First-principles data

Task: estimate the HSE result for SiIBr2 (space group C2/m).
Answer: calculated direct gap E_g^dir 4.47 eV

Q: What does GGA-PBE give for Cs2TiWN4 (cesium titanium tungsten nitride) (space group I-4)?
A: The calculated direct gap E_g^dir is 1.54 eV.

Task: estimate the HSE result for TaI2Cl2 (space group Immm).
Answer: calculated direct gap E_g^dir 2.01 eV and bandgap calculated with spin–orbit coupling (SOC) 1.93 eV

Task: estimate the r²SCAN result for Al2GeVO6 (space group R-3).
Answer: calculated direct gap E_g^dir 1.12 eV

Q: What does HSE give for ordered Ba0.25Sr0.75O (space group Pm-3m)?
A: The calculated direct gap E_g^dir is 3.93 eV.

Q: What does HSE give for Li2GeWO6 (space group C2)?
A: The calculated direct gap E_g^dir is 4.12 eV.

Experimentally, KSbS2 (C2/c) has a band gap of 1.67 eV (polycrystal, 300 K, database entry flagged as not calculated). Experimentally, KSbS2 (monoclinic, C2/c) has a density of 3.26 g/cm³ (X-ray density).
Task: estimate the HSE06+D3 result for KSbS2 (space group Pc).
Answer: calculated direct gap E_g^dir 2.17 eV, theoretical density 3.57 g/cm³ and E_compound − E_competing phases 58 meV atom⁻¹

Q: What does HSE give for Cs2BaTa2O7 (cesium barium tantalum oxide) (space group I4/mmm)?
A: The calculated direct gap E_g^dir is 3.97 eV.

Q: What does GGA-PBE give for Cs5Sr2Sb3 (cesium strontium antimonide) (space group I4/mmm)?
A: The calculated direct gap E_g^dir is 0.29 eV.

Q: What does HSE give for Y3AgGeS7 (space group P63)?
A: The calculated direct gap E_g^dir is 2.92 eV, the theoretical density is 4.48 g/cm³ and the E_compound − E_competing phases is 32 meV atom⁻¹.

Task: estimate the HSE result for BiBO3 (space group R3c).
Answer: calculated direct gap E_g^dir 4.69 eV, bandgap calculated with spin–orbit coupling (SOC) 3.36 eV, theoretical density 6.73 g/cm³ and E_compound − E_competing phases 19 meV atom⁻¹

In the lab, BiTeI (P3m1) shows an optical gap of 0.46 eV (light polarised E parallel to c, possibly direct transition) and a density of 6.91 g/cm³ (experimental density). In the lab, BiTeI (P-3m1) shows a band gap of 0.38 eV.
Task: estimate the HSE06+D3 result for BiTeI (space group P3m1).
Answer: calculated direct gap E_g^dir 1.56 eV, bandgap calculated with spin–orbit coupling (SOC) 0.24 eV, theoretical density 7.21 g/cm³ and E_compound − E_competing phases -21 meV atom⁻¹